Computed values

tetragonal ordered AlAs$_{0.5}$Sb$_{0.5}$ (P-4m2, no. 115) was studied in GGA-PBE (remark: without LO-TO splitting), where its highest optical phonon frequency at Γ equals 240 1/cm.
tetragonal ordered Sn$_{0.5}$Ge$_{0.5}$N (I-42d, no. 122) (at 4 GPa) was studied in r²SCAN (remark: doubtful: the gap is so narrow that the bands may be crossed or inverted), where its calculated direct band gap equals 0.729 eV.
Within PW91, tetragonal PdFe$_{2}$ (I4/mmm, no. 139) is found to have a net magnetic moment μ of 1.9 μB/atom.
rhombohedral NbVCO (R3m, no. 160) was studied in PET-OMAD-S (machine-learned potential), where its C$_{44}$ equals 56.32 GPa, its Poisson's ratio (Hill) equals 0.351, its polycrystalline P-wave velocity equals 6.753 km s⁻¹, its v$_{t}$ (polycrystal) equals 3.236 km s⁻¹ and its elastic-constant Debye temperature T$_{D}$ equals 501.9 K.
Within PBE+U, monoclinic SnCoNa$_{2}$O$_{4}$ (Pc, no. 7) is found to have a cell volume per atom of 15 Å³ per atom.
hexagonal GaInS$_{3}$ (P6$_{3}$/mmc, no. 194) was studied in GGA-PBEsol (remark: doubtful: it includes the strain energy of another functional's geometry), where its formation energy equals -0.5 eV atom⁻¹.
hexagonal InNbErC (P6$_{3}$mc, no. 186) was studied in SevenNet-0 (machine-learned potential), where its formation energy equals -0.5 eV atom⁻¹.
Within SevenNet-0 (machine-learned potential), Zr3Sn (Fm-3m) (+4.5% uniaxial strain along [111]) is found to have a frequency of the lowest Γ-point optical mode (negative values denote imaginary frequencies) of 96.99 1/cm.
WVS4 (P-6m2) (+1% uniaxial strain along [1-100]) was studied in PBE+D3(BJ), where its cell volume per atom equals 17 Å³ per atom.
tetragonal ordered Sn$_{0.25}$Si$_{0.25}$Ge$_{0.5}$ (P-4m2, no. 115) (+2.4% uniaxial strain along [001]) was studied in GGA-PBE, where its calculated energy gap equals 0.0 eV.
Ba2CaWO6 (Fm-3m) (-1.6% biaxial strain in the (001) plane) was studied in GGA-PBEsol, where its calculated direct band gap equals 2.875 eV. When unstrained Ba2CaWO6 (I4/m) is measured, the band gap is 3.6 eV (powder, diffuse reflectance).
Within GGA-PBE, monoclinic NbAlLu$_{4}$O$_{10}$ (Cc, no. 9) (+3% biaxial strain in the (001) plane) is found to have a cell volume per atom of 15 Å³ per atom.